{"compound": "tetragonal CdMnTe2", "space_group": "P4/mmm", "method": "LDA", "remark": "not the ground state", "density of states within about 0.2 eV of the Fermi level [states/eV per atom]": 0.313, "mean Fermi velocity [10⁵ m/s]": 6.068, "spin polarisation near the Fermi level [%]": 36.83, "largest spin moment on one atom [μB]": 4.642, "energy relative to the Pmn21 structure [meV/atom]": 58.43}
{"compound": "tetragonal PtPd", "space_group": "I4_1/amd", "system": "+3.6% [001]/[110] shear strain", "method": "r2SCAN+rVV10", "density of states within about 0.2 eV of the Fermi level [states/eV per atom]": 1.850, "mean Fermi velocity [10⁵ m/s]": 2.741}
{"compound": "tetragonal La2PtO4", "space_group": "I4/mmm", "system": "using the La2CuO4 cell parameters", "method": "PBEsol", "remark": "doubtful", "density of states within about 0.2 eV of the Fermi level [states/eV per atom]": 0.229}
{"compound": "rhombohedral Lu2PBi", "space_group": "R-3m", "method": "PBEsol+D3(BJ)", "density of states within about 0.2 eV of the Fermi level [states/eV per atom]": 0.328, "mean Fermi velocity [10⁵ m/s]": 5.571}
{"compound": "TaMo5", "space_group": "Cmmm", "method": "vdW-DF-cx", "remark": "doubtful: the average over energy may be far from the value at the Fermi level itself, and can even change the other way", "density of states within about 0.2 eV of the Fermi level [states/eV per atom]": 0.539}
{"compound": "tetragonal Sr2Fe2OS2F2", "space_group": "I4/mmm", "method": "rSCAN", "density of states within about 0.2 eV of the Fermi level [states/eV per atom]": 0.241, "spin polarisation near the Fermi level [%]": -83.21, "largest spin moment on one atom [μB]": 3.513, "experimental value": "ordered moment 3.3 μB (for Fe, give or take 0.1, taking the structure to be a non-collinear two-k one, at 12 to 20 K, by neutron diffraction, on a powder)"}
{"compound": "Ta2PSbS2", "space_group": "Cm", "system": "+0.75% shear strain between [010] and [100]", "method": "MS2", "density of states within about 0.2 eV of the Fermi level [states/eV per atom]": 0.331}
{"compound": "hexagonal ZrMoN2", "space_group": "P-6m2", "system": "+1.5% (0001) biaxial strain", "method": "PBE", "density of states within about 0.2 eV of the Fermi level [states/eV per atom]": 0.262, "mean Fermi velocity [10⁵ m/s]": 2.165, "energy relative to the unstrained cell [meV/atom]": 8.147, "mean in-plane stress, positive in tension [GPa]": 7.867}
{"compound": "trigonal ZrRuN2", "space_group": "P-3m1", "method": "PBE", "density of states within about 0.2 eV of the Fermi level [states/eV per atom]": 0.698}
{"compound": "TaVC2", "space_group": "P4/mmm", "system": "on the lattice of TaNbC2", "method": "PBE", "density of states within about 0.2 eV of the Fermi level [states/eV per atom]": 0.588, "mean Fermi velocity [10⁵ m/s]": 4.604, "shear modulus (Hill average) [GPa]": 163.5, "Young's modulus (Hill average) [GPa]": 390.2, "elastic constant C11 [GPa]": 434.2, "elastic constant C12 [GPa]": 111.8}
{"compound": "face-centered cubic tantalum", "method": "WC", "density of states within about 0.2 eV of the Fermi level [states/eV per atom]": 1.216, "mean Fermi velocity [10⁵ m/s]": 5.655}
{"compound": "orthorhombic SrZnOTe", "space_group": "Cmcm", "system": "using the SrNiOTe cell parameters", "method": "r2SCAN", "density of states within about 0.2 eV of the Fermi level [states/eV per atom]": 0.164}